## LiScSe2 in P-3m1
DFT-HSE06 results
calculated lowest direct band-gap energy E_dir: 2.984 eV
hole eff. mass (directional harmonic avg.): 0.373 m_e

## GeBiTe3 in R-3, rhombohedral, cell parameters taken from SiBiTe3
r²SCAN+D3(BJ)-ATM results
calculated lowest direct band-gap energy E_dir: 0.748 eV

## Zn6S5Se in R3m, rhombohedral
DD-PBE0 results
calculated lowest direct band-gap energy E_dir: 2.914 eV

## Sc4S4TeSe in Imm2
HISS results
calculated lowest direct band-gap energy E_dir: 2.840 eV

## InGaB2N4 in I-42m, tetragonal
DFT-HSE06 results
calculated lowest direct band-gap energy E_dir: 3.333 eV

## AgAlS2 in Pna21, orthorhombic, 2 GPa
DFT-HSE06 results
calculated lowest direct band-gap energy E_dir: 3.347 eV
experimental value: AgAlS2 (chalcopyrite, I-42d) at ambient pressure: band gap 3.13 eV

## Ba3HfZr2O9 in P-3m1
SCAN0 results
calculated lowest direct band-gap energy E_dir: 6.196 eV

## NiAs-type MgTe in P63/mmc, +1.5% shear strain between [1-100] and [11-20]
DFT-r2SCAN results
calculated lowest direct band-gap energy E_dir: 2.734 eV
experimental value: unstrained MgTe (F-43m): band gap 3.5 eV (quoted in the Experimental column of Table 1)

## BeHg2Zn2Se5 in I-4m2, -1.2% uniaxial strain along [100]
DFT-PBEsol results
calculated lowest direct band-gap energy E_dir: 0.347 eV

## MgV2O6 in C2/m, monoclinic, biaxial ε_∥ = -0.8%, (001) plane
DD-r²SCANH results
remark: doubtful: this method may have relaxed the cell to another structure than the given one
calculated lowest direct band-gap energy E_dir: 5.453 eV

## InAl3AsSb3 in Amm2, orthorhombic
CAM-B3LYP results
calculated lowest direct band-gap energy E_dir: 3.392 eV

## Cs2NaLiSe2 in P-4m2, tetragonal
DFT-HSE06 results
calculated lowest direct band-gap energy E_dir: 3.458 eV

## KMg2Cd2As3 in R-3m, rhombohedral
HISS results
calculated lowest direct band-gap energy E_dir: 1.179 eV
hole eff. mass (directional harmonic avg.): 0.166 m_e

## Ca3PbS4 in P4/mmm, tetragonal, 6 GPa
DFT-PBEsol results
calculated lowest direct band-gap energy E_dir: 0.778 eV

## Sc4GaAs5 in Imm2
AM05 results
calculated lowest direct band-gap energy E_dir: 1.349 eV

## 2H delafossite AgAlO2, strained +1.12% in shear between [11-20] and [0001]
DFT-PBEsol results
calculated lowest direct band-gap energy E_dir: 2.597 eV